| Formula | Space group | experimental value | Theory | Result |
|---|---|---|---|---|
| monoclinic Ba2BiNbO6 | #12 | Ba2BiNbO6 (double perovskite, R-3): smallest direct gap 3.24 eV (film, UV-vis transmission and reflection), band gap 2.8 eV (film, 300 K, UV-vis-NIR absorption) | HSE06 hybrid DFT | calculated smallest valence-to-conduction band separation at the same k-point 3.14 eV; calculated E_g^SOC 2.66 eV; calculated smallest direct gap including spin–orbit coupling (SOC) 2.72 eV |
| tetragonal TlIBr | #139 | - | r2SCAN+rVV10 shifted to the HSE06 gap | n(E ⊥ c) at 589 nm 2.15; n_c(589 nm) 3.48 |
| trigonal HgNpS2 | #164 | - | r2SCAN+rVV10 | shortest Np–S bond length 2.70 angstrom; shortest Hg–S bond length 3.52 angstrom |
| trigonal Pd2Cu7 | #162 | - | r2SCAN meta-GGA | bulk elastic modulus 168 GPa |
| monoclinic dithallium tritelluride | #9 | Tl2Te3 (C2/c): formation enthalpy -90.2 kJ/mol, or -0.187 eV per atom (at 298 K, by electromotive force measurements) | r2SCAN+rVV10 | formation energy -0.2 eV atom⁻¹ |
| tetragonal Ni2GaSi | #123 | - | r2SCAN meta-GGA | shortest Ni–Si bond length 2.36 angstrom; shortest Ni–Ga bond length 2.56 angstrom |
| trigonal RbNiAsF6 | #143 | - | r2SCAN+U | VB effective density of states at room temperature 1.2e+21 per cm³; splitting between the top valence band and the next same-spin band 0.79 eV; energy separation between the spin-up and spin-down valence-band maxima 0.11 eV |
| CsCl-type TmZn | - | - | r2SCAN meta-GGA | R at λ = 450 nm 49 %; R at λ = 550 nm 52 %; R at λ = 633 nm 50 %; R at λ = 650 nm 51 % |